Calculated properties

We ran PBEsol on a two-dimensional structure of NbSe2 (remark: without LO-TO splitting) and found that its top zone-centre optical mode is 295 cm-1.

We ran PBE on CaCuGeSe3 [P-6, no. 174] (remark: without LO-TO splitting) and found that its top zone-centre optical mode is 252 cm-1.

When HfZrRu2O8 [C222, no. 21] is calculated with SevenNet-l3i5 (machine-learned potential) (remark: not the ground state; without LO-TO splitting), the top zone-centre optical mode is 805 cm-1.

We ran r2SCAN on alpha-cristobalite SiO2 [P41212] (+2.25% shear strain between [110] and [001]) (remark: without LO-TO splitting) and found that its top zone-centre optical mode is 1199 cm-1. Measurements on unstrained SiO2 (P41212) find a highest zone-centre phonon of 1196 cm⁻¹ (powder, infrared spectroscopy).

When Pb2HgS2Te [P3m1, no. 156] is calculated with PBEsol (remark: without LO-TO splitting), the top zone-centre optical mode is 219 cm-1.

We ran PET-OMat-S (machine-learned potential) on In5AsSb4 [R3m] (remark: without LO-TO splitting) and found that its top zone-centre optical mode is 194 cm-1.

When LuNbO4 [P-4m2] is calculated with MACE-MPA-0+D3(BJ) (machine-learned potential) (remark: without LO-TO splitting), the top zone-centre optical mode is 647 cm-1.

We ran r2SCAN+rVV10 on tungstenite (WS2) [P6_3/mmc, no. 194] (remark: without LO-TO splitting) and found that its top zone-centre optical mode is 441 cm-1. When WS2 (P63/mmc) is measured, the highest zone-centre phonon is 438.3 cm⁻¹ (powder, 300 K, infrared reflectance).

We ran PBEsol on MoSb [P-6m2] (remark: without LO-TO splitting) and found that its top zone-centre optical mode is 258 cm-1.

When Fe5Co4Ni [P4/mmm, no. 123] is calculated with MACE-MPA-0 (machine-learned potential) (remark: without LO-TO splitting), the top zone-centre optical mode is 259 cm-1.

When Li3Ag [Fm-3m, no. 225] is calculated with PBE (remark: without LO-TO splitting), the top zone-centre optical mode is 351 cm-1.

When B2 LuCd is calculated with r2SCAN (remark: without LO-TO splitting), the top zone-centre optical mode is 112 cm-1.

We ran MEAM (force field) on 4H-SiC (remark: without LO-TO splitting) and found that its top zone-centre optical mode is 1205 cm-1. As measured, SiC (3-layer polytype, F-43m) has a highest zone-centre phonon of 795 cm⁻¹ (Raman).

When a two-dimensional structure of In2SeS is calculated with PBEsol (remark: without LO-TO splitting), the top zone-centre optical mode is 274 cm-1.

We ran MACE-MPA-0 (machine-learned potential) on CoAg [P-3m1] (remark: without LO-TO splitting) and found that its top zone-centre optical mode is 228 cm-1.

When ScNbP2I2 [Pm] is calculated with PBE+D3(BJ) (remark: without LO-TO splitting), the top zone-centre optical mode is 406 cm-1.

When BaAl2RuO6 [P2_1/m, no. 11] is calculated with MACE-MPA-0 (machine-learned potential) (remark: without LO-TO splitting), the top zone-centre optical mode is 913 cm-1.

We ran r2SCAN on MoNi [P4/mmm] (+1.6% biaxial strain in the (001) plane) (remark: without LO-TO splitting) and found that its top zone-centre optical mode is 229 cm-1.

We ran PBE on a two-dimensional structure of GeSe (remark: without LO-TO splitting) and found that its top zone-centre optical mode is 232 cm-1.

We ran PBEsol on Ge3Si [P6_3mc, no. 186] (+1.5% shear strain between [0001] and [1-100]) (remark: without LO-TO splitting) and found that its top zone-centre optical mode is 395 cm-1.

When h-MgO [P63/mmc] (at 8 GPa) is calculated with rigid-ion Morse (force field) (remark: without LO-TO splitting), the top zone-centre optical mode is 659 cm-1. In experiments on MgO (rocksalt, Fm-3m) at ambient pressure, the highest zone-centre phonon is 396.5 cm⁻¹ (single crystal, 295 K, infrared reflectance).

We ran PBE+D3(BJ) on HfTe2 [P-3m1] (-4.5% uniaxial strain along [1-100]) (remark: without LO-TO splitting) and found that its top zone-centre optical mode is 189 cm-1.

We ran MACE-MPA-0 (machine-learned potential) on LuAlO3 [R32] (remark: without LO-TO splitting) and found that its top zone-centre optical mode is 667 cm-1.

We ran r2SCAN on AlGa [P4/mmm, no. 123] (at 8 GPa) (remark: without LO-TO splitting) and found that its top zone-centre optical mode is 293 cm-1.

When Al4Sb3As [P-43m] is calculated with PET-OMAD-S (machine-learned potential) (remark: without LO-TO splitting), the top zone-centre optical mode is 350 cm-1.

When wurtzite GaN [P63mc] (+1% biaxial strain in the (0001) plane) is calculated with Stillinger-Weber (force field) (remark: without LO-TO splitting), the top zone-centre optical mode is 857 cm-1. In experiments on unstrained GaN (P63mc), the highest zone-centre phonon is 692 cm⁻¹ (300 K, inelastic x-ray scattering).

We ran PBEsol on AlGaPAs [Pmm2, no. 25] (remark: without LO-TO splitting) and found that its top zone-centre optical mode is 422 cm-1.

We ran SevenNet-l3i5 (machine-learned potential) on Ca2CdNiO6 [P4/mmm, no. 123] (remark: without LO-TO splitting) and found that its top zone-centre optical mode is 846 cm-1.

When Lu2Ge2O5 [P-3m1, no. 164] is calculated with rVV10 (remark: without LO-TO splitting), the top zone-centre optical mode is 473 cm-1.

We ran PET-MAD-S 1.6 (machine-learned potential) on NbP [I4_1md, no. 109] (+3% uniaxial strain along [001]) (remark: without LO-TO splitting) and found that its top zone-centre optical mode is 355 cm-1. Experiment gives unstrained NbP (I41md) a highest zone-centre phonon of 391 cm⁻¹ (single crystal, Raman at room temperature).

We ran CHGNet 0.3.0 (machine-learned potential) on B2 AlRu [Pm-3m] (remark: without LO-TO splitting) and found that its top zone-centre optical mode is 164 cm-1.

When Sr5Cd4Al [P4/mmm, no. 123] is calculated with PBEsol (remark: without LO-TO splitting), the top zone-centre optical mode is 191 cm-1.